Computed values

* ZrMoSe₃Te (space group P3m1), -2.4% biaxial strain in the (0001) plane, other dimensions held: r²SCAN+rVV10 electronic DOS in a window of about ±0.2 eV centered on the Fermi energy 0.439 states/eV per atom, energy difference ΔE with respect to the unstrained lattice 11.63 meV per atom, direction-averaged in-plane stress σip (positive for tension) -3.103 GPa
* Ga₅AlP₆ (space group P3m1): DFT-LDA (remark: doubtful) electron effective mass m* 0.31 m_0
* tantalum disulfide (TaS₂), nanosheet, -1% biaxial strain in its plane: SevenNet-0 (machine-learned potential) energy difference ΔE with respect to the unstrained lattice 1.948 meV per atom, mean in-plane 2D stress (positive = tensile) -0.985 N/m
* Bi₃SbTe₆, nanosheet, -1.5% biaxial strain in its plane: PBE+D3(BJ) electron effective mass m* 0.10 m_0
* Sc₂GeSiO₇ (space group Cm), +3% shear strain between [010] and [001]: DFT (PBE) electron effective mass m* 2.40 m_0
* Nb₂CAs MAX phase, -1.5% biaxial strain in the (0001) plane: MACE-MPA-0 (machine-learned potential) cell volume per atom 14 Å3/atom
* STO (SrTiO₃) (space group Amm2): DFT (PBE) lowest Γ-point phonon frequency excluding acoustic modes (imaginary reported as negative) -47.36 cm-1, mean electronic dielectric constant ε∞ 5.918, n∞ (orientational average) 2.433; vs experimental value: SrTiO3 (Pm-3m): refractive index = 2.49; SrTiO3 (cubic perovskite, Pm-3m): electronic permittivity = 5.1 (single crystal, ellipsometry)
* AgIn (space group Pm3̄m): WC electronic DOS in a window of about ±0.2 eV centered on the Fermi energy 0.394 states/eV per atom, mean Fermi velocity ⟨vF⟩ 12.03 10⁵ m/s
* Pb₂SSe (space group R3m): DFT (PBE) theoretical density 5.859 g/cc, average nearest-neighbor distance ⟨dNN⟩ 2.835 Å, average nearest-neighbor distance at the 4-coordinate Pb site 2.957 Å
* Li₂MgPb (space group P6₃/mmc): DFT (PBE) cell volume per atom 23 Å3/atom; vs experimental value: Li2MgPb (Fm-3m): volume = 19.49 Å³/atom (diffraction)
* K₂MgH₄ (space group I4/mmm), +2.4% biaxial strain in the (001) plane: PBE+D3(BJ) calculated electronic band gap 3.4 eV
* InTe (space group R3m), +2.4% biaxial strain in the (0001) plane: PET-OMAD-S+D3(BJ) (machine-learned potential) energy difference ΔE with respect to the unstrained lattice 6.730 meV per atom, direction-averaged in-plane stress σip (positive for tension) 1.364 GPa
* C14 Laves phase TiFe2 (space group P63/mmc), +3% uniaxial strain along [11-20], other dimensions held: MACE-MPA-0 (machine-learned potential) energy difference ΔE with respect to the unstrained lattice 8.392 meV per atom, σ (uniaxial, tension positive) 6.999 GPa
* CuGaF2Cl2 (space group P4mm): PBE+D3(BJ) ΔHf -1.3 eV per atom
* brownmillerite-type Sr₂In₂O₅: DFT (PBEsol) theoretical density 5.801 g/cc, average nearest-neighbor distance ⟨dNN⟩ 2.159 Å, lattice parameter a 15.71 Å, lattice parameter b 6.063 Å, unit cell dimension c 5.829 Å, average nearest-neighbor distance at the 7-coordinate Sr site 2.630 Å; vs experimental value: a = 15.84, b = 6.049, c = 5.81 Å (diffraction, on the paper's own axes)
* Ti₂S₂SeTe, nanosheet: HSE06 hybrid DFT calculated electronic band gap 0.0 eV
* Cu₃TeS₃Cl (space group R3m): PBE+D3(BJ) calculated direct gap Eg,dir 0.880 eV
* YNbO4 (space group P2/c), -1.5% biaxial strain in the (010) plane: DFT (PBEsol) calculated direct gap Eg,dir 3.681 eV; vs experimental value: unstrained YNbO4 (monoclinic fergusonite, C2/c): band gap = 4.55 eV (powder, UV-vis diffuse reflectance)
* Mg2TiO4 (space group P4122), -4.5% biaxial strain in the (001) plane, other dimensions held: AM05 mh* (harmonic average over directions) 1.786 m_0, energy difference ΔE with respect to the unstrained lattice 52.21 meV per atom, direction-averaged in-plane stress σip (positive for tension) -18.44 GPa
* Fe2IrPd3Ni2 (space group Pmmm): DFT-LDA (remark: doubtful) total magnetic moment per atom 1.0 μ_B/atom
* NaLiTaNbO6 (space group R3), -1.5% biaxial strain in the (11-20) plane: HSE06@PBE calculated electronic band gap 5.0 eV
* rutile-type iron(II) fluoride, on the lattice of MnF2: r²SCAN0 total magnetic moment per atom 0.0 μ_B/atom; vs experimental value: FeF2 (amorphous): saturation moment per atom = 1.3 μB (film, approximate; saturated at high field, below 21 K, magnetization)
* Cu₄GeSiSb₄ (space group Amm2): DFT (PBE) ΔHf 0.3 eV per atom
* Fe₃Au (space group Pm3̄m): DFT (PBEsol) Debye temperature from elastic constants 353.8 K